Computed values

crystal & space group & system & measured & theory & remark & result \\
\hline
Sc2YN3 & #139 & - & - & PET-MAD-S 1.6 (machine-learned potential) & without LO-TO splitting & highest zone-center phonon frequency 585 cm-1 \\
Ni3Zn3Pb2 & #25 & - & - & MACE-MPA-0 (machine-learned potential) & - & formation energy 0.08 eV/atom \\
MgY4ScOs2 & #166 & - & - & DFT-PBE & - & density 7.454 g/cm³; mean distance to the nearest neighbour 3.049 Å; lattice constant a 5.012 Å; lattice constant c 24.74 Å; mean distance from the Os site to its 14 nearest neighbours 3.282 Å \\
Pd2Ni5Au3B2 & #216 & - & - & DFT-PBE & - & largest spin moment on one atom 0.550 μB \\
As2STe2 & #160 & - & - & PET-OMAD-S+D3(BJ) (machine-learned potential) & - & volume 23.0 Å³/atom \\
CdBrI & - & ultrathin sheet, biaxially strained in plane by +1.6% & - & DFT-PBEsol & doubtful & ionization energy 6.59 eV \\
SnGe3 & #164 & biaxially strained by +1.5% in the (0001) plane & - & PET-OMAD-S (machine-learned potential) & - & volume 26.2 Å³/atom \\
LaLuIn2O6 & I-42m & on the lattice of LaLuSc2O6 & - & DFT (r2SCAN) & - & mean distance to the nearest neighbour 2.122 Å; mean distance from the In site to its 6 nearest neighbours 2.073 Å \\
HfNbCrN3 & #156 & [0001] axis strained uniaxially by -1% & - & DFT-PBEsol & - & mean transverse strain 0.292 % \\
GeSi15 & #38 & (010) plane strained biaxially by -2.4%, remaining dimensions unchanged & - & DFT (LDA) & - & theoretical smallest direct gap 0.242 eV \\
HfMoN2 & #187 & - & - & MACE-MPA-0 (machine-learned potential) & without LO-TO splitting & highest zone-center phonon frequency 437 cm-1 \\
Fe2CoPt & Amm2 & - & - & DFT-PBE & - & density of states within about 0.4 eV of the Fermi level 1.017 states/eV per atom; spin polarisation near the Fermi level -51.19 %; largest spin moment on one atom 2.831 μB \\
Li3Ti8O16 & #115 & [001] axis strained uniaxially by +3% & - & CHGNet 0.3.0 (machine-learned potential) & - & volume 11.3 Å³/atom \\
In3AlP4 & #8 & - & In3AlP4 (alloy, P63mc): band gap = 2.05 eV (nanostructure, 300 K, cathodoluminescence) & DFT-PBEsol & - & theoretical band gap 1.05 eV \\
BiSbI6 & - & ultrathin sheet & - & DFT (r2SCAN) & doubtful: it includes the strain energy of another functional's geometry & formation energy -0.62 eV/atom \\
CuAu-ordered Ga2PAs & - & - & GaP0.5As0.5 (alloy, F-43m): band gap = 2.05 eV & DFT-PBEsol & - & theoretical band gap 1.03 eV \\
KLaFeBiO6 & #216 & - & - & DFT-PBEsol & - & density 6.773 g/cm³; mean distance to the nearest neighbour 2.098 Å; lattice constant a 8.084 Å; mean distance from the Bi site to its 6 nearest neighbours 2.173 Å \\
HoOs2Sn2 & #139 & - & - & MACE-MPA-0 (machine-learned potential) & - & bulk modulus 139 GPa \\
B19 MoIr & Pmma & - & - & DFT (r2SCAN) & - & longest distance from Mo to its first shell of neighbours 2.800 Å \\
GaAs & - & - & band gap = 1.43 eV (zincblende) & PBE0 & - & theoretical band gap 1.85 eV \\
delta-NbN & - & - & Debye temperature = 363 K (calorimetric, heat capacity); NbN (hexagonal epsilon-NbN, P63/mmc): longitudinal speed of sound = 8.77 km/s (ceramic, 300 K, ultrasonic interferometry), transverse speed of sound = 4.91 km/s (ceramic, 300 K, ultrasonic interferometry) & DFT-PBE & - & longitudinal speed of sound in a polycrystal 7.678 km/s; transverse speed of sound in a polycrystal 3.999 km/s; elastic Debye temperature 602.7 K \\
Sr3PbF8 & #65 & - & - & PET-MAD-S 1.6 (machine-learned potential) & - & bulk modulus 74 GPa \\
SnSi11 & C222 & at 12 GPa & - & PET-OMat-S (machine-learned potential) & - & volume 14.8 Å³/atom \\
MnCoNi2 & Pmmm & - & - & AM05 & doubtful: it includes the strain energy of another functional's geometry & formation energy 0.01 eV/atom \\